compound; space group; system; functional; remark; result; lab value
Mg6S2SeTe3; Cm, No. 8; -; DFT (LDA); -; mean distance between the magnesium site and the 4 closest atoms 2.618 Å; -
CdZn3S2Se2; R3m; +2.4% biaxial strain in the (11-20) plane; Stillinger-Weber (force field); -; "ΔE vs. the undeformed cell 10.03 meV/atom; average in-plane stress (tensile positive) 2.890 GPa"; -
SnTi2O6; C2, No. 5; -; DFT-PBEsol; -; "Voigt–Reuss–Hill shear modulus 8.59 GPa; aggregate Young's modulus Y (VRH) 17.72 GPa; ν_VRH 0.032; polycrystalline longitudinal elastic wave velocity v_l 2.412 km/s; v_t (polycrystal) 1.677 km/s"; -
Fe3Sn; P63/mmc; spins ferromagnetic; DFT-PBEsol; -; atomic volume 13.2 Å³ per atom; Fe3Sn (P63/mmc): volume 13.98 Å³/atom (diffraction)
Nb2AsP; Imm2; +1.6% biaxial strain in the (001) plane; DFT-PBEsol; doubtful; "D(E) averaged from about 0.2 eV below to about 0.2 eV above E_F 0.171 states/eV per atom; mean Fermi speed 3.217 10⁵ m/s"; -
AgAuSc2O4; P-6m2, No. 187; -; MACE-MPA-0 (machine-learned potential); -; bulk modulus K 118 GPa; -
GeSi2O6; C222, No. 21; uniaxial strain ε = +0.5% along [100]; GLLB-SC; -; m_e* 0.60 mₑ; -
BaVSi2O7; Cmcm; -; PBE+U; -; atomic volume 13.7 Å³ per atom; -
B2 RuAl; -; -; revTPSS; -; atomic volume 13.2 Å³ per atom; volume 13.39 Å³/atom (diffraction)
AuSO3; P2_1/m, No. 11; -; PBE+D3(BJ); doubtful: the gap is so narrow that the bands may be inverted; harmonic average of the effective mass of holes over crystal directions 1.732 mₑ; -
Ta3Si5Ge8; Pmm2, No. 25; -; DFT-PBE; -; "ρ 5.813 g/cm3; mean nearest-neighbour distance 2.453 Å; a-axis length 3.894 Å; lattice parameter b 7.736 Å; unit cell dimension c 11.99 Å; mean distance between the tantalum site and the 4 closest atoms 2.602 Å"; -
SnSe2; -; atomically thin sheet; DFT-PBE; doubtful: the gap is so narrow that the bands may be crossed or inverted; theoretical minimum vertical band gap 0.496 eV; -